Calculated properties

| Compound | Space group | System | Method | Remark | Result | expt. |
|---|---|---|---|---|---|---|
| (11-20) trigonal B4N3P surface | P3m1 | 5.4 Å thick film | LDA | - | ionization potential 5.24 eV | - |
| trigonal ordered W0.25Mo0.75SSe | P3m1 | neutral selenium on the sulfur site (Se_{S}) (site 2 of 4), 36-atom cell, chemical potentials of the pure elements | PBE+D3(BJ) | - | defect formation energy 0.55 eV | - |
| RhO2 | P42/mnm | N substituting for O, 1 in 16 | PBE | - | lattice constant a 4.532 Å; lattice constant c 3.108 Å; mean distance from the doped site to its 3 nearest neighbours 1.907 Å; change in volume per atom 0.114 % | - |
| NaCl-type NaBr | - | mercury atom occupying a sodium lattice site (Hg_{Na}), 1 in every 16 substituted | PBE+D3(BJ) | doubtful | calculated widest gap near the Fermi level 2.060 eV | undoped NaBr (Fm-3m): band gap = 7.1 eV |
| monoclinic RuNiGeSi | P2_1 | - | PBE | doubtful: it includes the strain energy of another functional's geometry | energy of formation -0.41 eV per atom | - |
| Hf2ZrTiO8 | P-42m | Ta substituting for Zr, 1 in 4 | r²SCAN+D3(BJ)-ATM | - | calculated widest gap near the Fermi level 3.488 eV; calculated gap between filled and empty levels 0.307 eV | - |
| rhombohedral ordered Hf0.5Zr0.5C | R-3m | - | PBE | - | energy of formation -0.96 eV per atom | - |
| monoclinic Si8C7Ge | Pm | nitrogen atom occupying a carbon lattice site (N_{C}) (site 1 of 7), dopant: N, 14.3% | r2SCAN | - | density of states within about 0.4 eV of the Fermi level 0.157 states/eV per atom | - |
| OsPt4 | R-3m | - | PBEsol | - | volume 14.8 Å³ per atom | - |
| tetragonal CoAl3 | P4/mmm | zinc atom occupying a cobalt lattice site (Zn_{Co}), 1 in every 8 substituted | r²SCAN+rVV10 | - | substitution energy 1.34 eV | - |
| tetragonal FeNiN | P4/mmm | neutral iron on the nickel site (Fe_{Ni}), 24-atom cell, chemical potentials of the pure elements | MACE-MPA-0 (machine-learned potential) | - | defect formation energy 0.13 eV | - |
| (11-20) rhombohedral In5NP2As2 surface | R3m | 4.2 Å thick film | PBE | - | calculated band gap 1.51 eV | - |
| monoclinic MgSiO3 | C2/m | - | SevenNet-0 (machine-learned potential) | - | bulk modulus 107 GPa | MgSiO3 (bridgmanite, Pnma): bulk modulus = 253 GPa (X-ray diffraction) |
| hexagonal Al2B2P3N | P-6m2 | - | r2SCAN | - | mean electron mass 0.30 electron masses | - |
| PtSi | - | thin film exposing the (100) face, approx. thickness 11 Å, Ge instead of the outermost Si | PBE | - | calculated band gap 0.00 eV | - |
| cubic Sc3TiN4 | Pm-3m | neutral nitrogen vacancy (V_{N}) (next to 6 Sc), 32-atom host supercell | PBEsol | - | mean outward shift of the defect site's first shell of neighbours 0.062 Å; largest shift of a host atom 0.062 Å | - |
| FeB-type LaSi | Pnma | - | WC | doubtful: it includes the strain energy of another functional's geometry | energy of formation -0.76 eV per atom | formation enthalpy = -130 kJ/mol (298 K) |
| rock-salt SrO | - | silver atom occupying a strontium lattice site (Ag_{Sr}), dopant: Ag, 25% | TASK | doubtful | net spin moment of the cell 0.166 μB; largest spin moment on one atom 0.049 μB | - |
| (111) Cu3Au-type PtCu3 surface | - | 10.8 Å thick film | PBE | - | surface energy 1.40 J/m² | - |
| (100) monoclinic RuCoSi2 surface | P2_1 | 4.6 Å thick film | PBEsol | - | net moment 0.04 μB per atom | - |
| tetragonal CaBiS2F | P4/nmm | two-dimensional crystal, 1 ML | PBE+D3(BJ) | - | electron affinity 4.15 eV | - |
| (001) Nb surface | - | 14.7 Å thick film | WC | doubtful: it includes the strain energy of another functional's geometry | surface energy 2.58 J/m² | Nb (Im-3m): mean surface energy = 2.1 J/m² (high temperature, printed temperature unit doubtful) |
| monoclinic BiSbSeTe2 | Pm | two-dimensional crystal, 1 ML | PBE+D3 | doubtful | electron affinity 4.16 eV | - |
| rhombohedral ordered Mg0.25Cd0.25Zn0.5O | R3m | phosphorus atom occupying an oxygen lattice site (P_{O}) (next to 3 Cd and 1 Zn), dopant: P, 25% | PBEsol | - | lattice constant a 3.283 Å; lattice constant c 36.31 Å; mean distance from the doped site to its 4 nearest neighbours 2.507 Å; change in volume per atom 9.943 % | - |